Calculated properties

Compound & Space group & System & expt. & Theory & Remark & Result \\
\hline
Ga$_{4}$As$_{3}$P & Cm, no. 8 & - & - & GGA-PBEsol & - & lattice constant a 14.70 Å; lattice constant b 3.953 Å; lattice constant c 6.836 Å; density 5.048 g/cm³; mean distance to the nearest neighbour 2.405 Å; β of the conventional cell 117.7 ° \\
HfZr$_{4}$NbN$_{6}$ & Cm, no. 8 & - & - & r²SCAN & - & lattice constant a 16.66 Å; lattice constant b 3.214 Å; lattice constant c 5.582 Å; density 8.487 g/cm³; mean distance to the nearest neighbour 2.248 Å; β of the conventional cell 109.5 ° \\
Ga$_{7}$CCl$_{12}$ & R$\bar{3}$, no. 148 & under an applied pressure of 2 GPa & - & GGA-PBE & - & lattice constant a 12.74 Å; lattice constant c 8.934 Å; density 3.669 g/cm³; mean distance to the nearest neighbour 2.394 Å; shortest distance from C to its first shell of neighbours 2.302 Å; longest distance from C to its first shell of neighbours 2.302 Å \\
TaNb5C6 & R32 & at 3 GPa & - & GGA-PBE & - & lattice constant a 5.270 Å; lattice constant c 17.21 Å; density 8.635 g/cm³; mean distance to the nearest neighbour 2.265 Å; mean distance from the C site to its 6 nearest neighbours 2.268 Å \\
YBiV$_{2}$O$_{8}$ & I$\bar{4}$m2, no. 119 & - & - & PBE+U & - & lattice constant a 7.311 Å; lattice constant c 6.429 Å \\
Co$_{21}$Pd$_{6}$Au & P4/mmm, no. 123 & - & - & GGA-PBE & - & lattice constant a 3.665 Å; lattice constant c 25.54 Å \\
TiTaAl$_{2}$ & C2/m, no. 12 & -1.5% [010] uniaxial strain & - & r²SCAN & - & lattice constant a 12.02 Å; lattice constant b 3.935 Å; lattice constant c 9.143 Å; density 7.249 g/cm³; mean distance to the nearest neighbour 2.802 Å; shortest distance from Ta to its first shell of neighbours 2.800 Å \\
Hf$_{7}$V & P$\bar{6}$m2, no. 187 & biaxially strained by -1% in the (0001) plane & - & GGA-PBEsol & doubtful & lattice constant a 3.111 Å; lattice constant c 19.58 Å; density 13.16 g/cm³; mean distance to the nearest neighbour 2.988 Å; shortest distance from V to its first shell of neighbours 2.807 Å; longest distance from V to its first shell of neighbours 3.111 Å \\
BaMn$_{3}$Fe$_{4}$O$_{12}$ & C2/m, no. 12 & - & - & PBE+U & - & lattice constant a 10.75 Å; lattice constant b 7.566 Å; lattice constant c 7.600 Å; β of the conventional cell 134.8 ° \\
MgSnAs$_{2}$ & R3m, no. 160 & +1.5% [11$\bar{2}$0] uniaxial strain & - & GGA-PBEsol & - & lattice constant a 4.281 Å; lattice constant c 20.71 Å; density 4.389 g/cm³; mean distance to the nearest neighbour 2.585 Å; shortest distance from Mg to its first shell of neighbours 2.541 Å; longest distance from Mg to its first shell of neighbours 2.715 Å \\
double perovskite Ba$_{2}$ScNbO$_{6}$ & - & - & a = 8.234 Å (X-ray powder diffraction) & r²SCAN & - & lattice constant a 8.245 Å; density 6.027 g/cm³; mean distance to the nearest neighbour 2.195 Å \\
InGaN$_{2}$ & P3m1, no. 156 & +3% [11$\bar{2}$0] uniaxial strain & - & GGA-PBE & - & lattice constant a 3.398 Å; lattice constant c 16.59 Å; density 6.260 g/cm³; mean distance to the nearest neighbour 2.031 Å; shortest distance from Ga to its first shell of neighbours 1.950 Å; longest distance from Ga to its first shell of neighbours 2.079 Å \\